With PBEsol, we obtain for NbAg (R-3m, #166) a formation enthalpy of 0.3 eV per atom. Calculations on WO₃ (P-42₁m, #113) with revPBE yield a mean atomic volume of 15 Å³ per atom. In experiments on WO3 (P21/c), the volume is 13.24 Å³/atom (diffraction). Calculations on OsPb (P2₁3, #198) with PET-MAD-S 1.6 (machine-learned potential) yield a mean atomic volume of 19 Å³ per atom. With PBE, we obtain for ordered Na₂Se₀.₂₅S₀.₇₅ (Pm-3m, #221) a bulk modulus B of 27 GPa. With rigid-ion Morse (force field), we obtain for Mg2Zn5O7 (R3m) a mean atomic volume of 12 Å³ per atom. With TPSS, we obtain for VNiF (R3m) (-1.5% biaxial strain in the (0001) plane) a near-Fermi-level density of states (DOS, window half-width ≈ 0.2 eV) of 0.893 states/eV per atom and an average Fermi velocity of 2.873 10⁵ m/s. With r2SCAN, we obtain for ordered PdSn₀.₅Ge₀.₅ (Pmn2₁, #31) (uniaxially strained by -3% along [100]) a computed VBM–CBM gap of 0.0 eV. With LDA, we obtain for B3 TiC a mean atomic volume of 13 Å³ per atom. Experiment gives TiC (Fm-3m) a volume of 10.13 Å³/atom (diffraction). Calculations on an ultrathin sheet of MgNiClBr₃ with WC yield a total magnetic moment per atom of 0.3 μB/atom. Calculations on ordered Ga₀.₇₅Al₀.₂₅P (Amm2, #38) (biaxially strained by +0.75% in the (001) plane) with PET-OMat-S (machine-learned potential) yield a mean atomic volume of 21 Å³ per atom. Calculations on NaYVO₄ (I4mm, #107) with PBE yield a total magnetic moment per atom of 0.1 μB/atom. With PBE+rVV10L, we obtain for a sheet of TaMoSe4 a near-Fermi-level density of states (DOS, window half-width ≈ 0.2 eV) of 0.600 states/eV per atom. Calculations on In5Ga3Se6S2 (P3m1) (+1.6% uniaxial strain along [0001], other dimensions held) with PBE+D3(BJ) yield an average nearest-neighbor distance of 2.558 Å, a minimum distance from Ga to its nearest neighbors of 2.457 Å and a largest Ga–ligand distance in the first coordination shell of 2.630 Å. With PET-MAD-S 1.6 (machine-learned potential), we obtain for wurtzite ZnS (P6₃mc, #186) (biaxially strained by -2% in the (0001) plane) a mean atomic volume of 19 Å³ per atom. Experiment gives unstrained ZnS (P63mc) a volume of 19.81 Å³/atom (diffraction). Calculations on high-temperature clinoenstatite (MgSiO₃) with optB88-vdW yield a me* of 0.43 mₑ. With PBE+D3(BJ), we obtain for Sb2Se2Te (R3m) (+2% biaxial strain in the (0001) plane, other dimensions held) (remark: doubtful: the gap is so narrow that the bands may be inverted) a directionally averaged hole effective mass (harmonic mean) of 0.166 mₑ. Calculations on a sheet of InGaSSe with PBE0@PBE yield a computed Eg^dir of 3.275 eV. Calculations on ordered AlP₀.₅Sb₀.₅ (P-4m2, #115) (+2.4% [110]/[001] shear strain) with PET-OMAD-S (machine-learned potential) yield a strain energy of 1.826 meV/atom and a shear stress of 1.002 GPa. Calculations on BaSrHf2O6 (P4/mmm) (at 3 GPa) with r2SCAN yield a lattice parameter along the a axis of 4.112 Å, a unit-cell parameter c of 8.223 Å, a theoretical density of 8.096 g/cm3, an average nearest-neighbor distance of 2.217 Å, a minimum distance from Hf to its nearest neighbors of 2.029 Å and a largest Hf–ligand distance in the first coordination shell of 2.082 Å. With SCAN, we obtain for SrMnBi2 (P4/nmm) a total magnetic moment per atom of 0.0 μB/atom. Calculations on Au₈In₃Bi (P-6m2, #187) with vdW-DF-C09 (remark: doubtful) yield a near-Fermi-level density of states (DOS, window half-width ≈ 0.4 eV) of 0.307 states/eV per atom. Calculations on Ba₂AgAuSb₂ (P-6m2, #187) (with the lattice vectors of Ba₂AgAuBi₂) with revPBE (remark: doubtful) yield a near-Fermi-level density of states (DOS, window half-width ≈ 0.2 eV) of 0.032 states/eV per atom. With WC, we obtain for MgAl3 (Cmmm) a Debye temperature from elastic wave velocities of 479.4 K. With PBE+D3(BJ), we obtain for VSnSe₄ (P-3m1, #164) (AFM stacking of FM (10-10) layers) a computed VBM–CBM gap of 0.0 eV.